Calculations on tetragonal Nd₄InSbS₉ [P4₃2₁2] with hybrid DFT (HSE06) yield a lattice constant a of 10.204 Å and a c of 27.937 Å. In experiments on it, a = 10.072, c = 27.829 Å (293 K, diffraction).
With vdW-DF3-opt2, we obtain for rock-salt KBr [Fm-3m] a lattice constant a of 6.534 Å. As measured, KBr (Fm-3m) has a = 6.597 Å (rock salt).